Q: What does PBEsol give for Ca2ZnSeO6 (space group R3) (keeping the Ca2ZnWO6 lattice)?
A: The mean nearest-neighbour distance is 1.969 Å and the ⟨d⟩ from the Se site to its 6 NNs is 1.850 Å.

Q: What does r2SCAN give for PdNiSi (space group P4/nmm)?
A: The bulk modulus B0 is 201 GPa.

Task: estimate the PET-OMat-S (machine-learned potential) result for ordered Mg0.5Hg0.25Zn0.25Se0.25Te0.75 (space group Pmm2).
Answer: bulk modulus B0 37 GPa

Q: What does GW (G₀W₀@HSE06) give for ordered MgS0.25Se0.5Te0.25 (space group Fmm2)?
A: The energy at which optical absorption first reaches 10 per micrometre is 5.124 eV, the reflectance at 589 nm is 12.66 %, the n(589 nm) is 2.104, the extinction coefficient at 589 nm is 0.000, the n(193 nm) is 3.143 and the extinction coefficient at 193 nm is 1.360.

Task: estimate the r2SCAN+D3(BJ) result for ordered Sb2S1.5SeTe0.5 (space group P3m1) (under uniaxial strain of -0.75% in the [1-100] direction).
Answer: strain energy 0.350 meV atom⁻¹ and applied uniaxial stress (σ > 0 for tension) -0.531 GPa

Task: estimate the BLYP result for CdSc2CSn (space group P4/mmm).
Answer: atomic volume 19.8 Å3/atom

Measurements on Na2ZrF6 (P21/c) find a volume of 13.34 Å³/atom (diffraction).
Task: estimate the PBEsol result for Na2ZrF6 (space group P-31m).
Answer: atomic volume 14.0 Å3/atom

Task: estimate the r2SCAN result for Cu2SnSeS2 (space group Cc).
Answer: lowest zone-centre optic mode frequency (negative when imaginary) 52.84 cm-1

Task: estimate the PBEsol result for WTi3O8 (space group Immm) ((001) plane strained biaxially by -2.4%) (remark: doubtful).
Answer: strain energy 24.73 meV atom⁻¹ and average in-plane normal stress (+ tensile, − compressive) -15.72 GPa

As measured, unstrained Al4C3 (R-3m) has a band gap of 3.0 eV (approximate value).
Task: estimate the LC-ωPBE result for rhombohedral Al4C3 (space group R-3m) (+1.2% shear strain between [1-100] and [11-20]).
Answer: computed energy band gap 7.18 eV

Task: estimate the PET-MAD-S 1.6 (machine-learned potential) result for Ti3MoSi4 (space group Pmmm) (-3% biaxial strain in the (001) plane).
Answer: atomic volume 14.0 Å3/atom

Q: What does PBEsol give for Ca2MnCrF10 (space group P-1) (at 6 GPa)?
A: The net magnetic moment μ is 0.50 μB per atom.

Q: What does MS-B86bl give for Pd5AuIn4 (space group P4/mmm) ((100) plane strained biaxially by +3%)?
A: The D(E) averaged from about 0.2 eV below to about 0.2 eV above EF is 0.348 states/eV per atom.

As measured, C6H4N2O (P21/c) has a volume of 10.66 Å³/atom (295 K, diffraction).
Task: estimate the r2SCAN+D3(BJ) result for C6H4N2O (space group P2_1/c).
Answer: atomic volume 10.1 Å3/atom

Q: What does r2SCAN+D4 give for C5H5FBrN (space group P2_1/m) (under an applied pressure of 1.5 GPa) (remark: doubtful)?
A: The me* is 1.93 m₀.

Q: What does PBEsol give for In2O3 (space group C2/m)?
A: The hole effective mass (harmonic mean over directions) is 1.178 m₀.